DFT results

NaCl-type rubidium hydride(110) surface, 12.6 Å film by PBEsol → CBM depth below vacuum 0.8 eV
ZnSnO3 (zinc metastannate) (C2/m), (001) surface plane, 22.9 Å film by PBE0+D3(BJ) → computed direct gap Eg,dir 3.877 eV; vs observed: bulk ZnSnO3 (R-3): band gap 3.7 eV (powder, optical absorption)
MoSSe (P-6m2), neutral S on the Se site, 24-atom cell by PBE+D3(BJ) → avg. 1NN radial relaxation around the defect (+ outward, − inward) -0.021 angstrom, largest displacement of a host atom 0.021 angstrom
Ni2Si (dinickel silicide) (Fm-3m), (110) surface plane, 5.6 Å film by PBEsol (remark: doubtful: it includes the strain energy of another functional's geometry) → E_surf 1.8 J/m²
Ta3Nb3C4N2 (C2) by r2SCAN (remark: doubtful: it includes the strain energy of another functional's geometry) → alloy formation enthalpy from the C2 parent compounds TaNbN2 and TaNbC2 -32.92 meV/atom
NiIn4(110) surface (Ccce), 11.1 Å film by MACE-MPA-0 (machine-learned potential) → E_surf 0.6 J/m²
scheelite-type sodium perrhenate(001) surface, 5.8 Å film by optB88-vdW → ionization energy 8.3 eV
MgZnF4 (I4_1md) by PBEsol → cell volume per atom 11 Å3/atom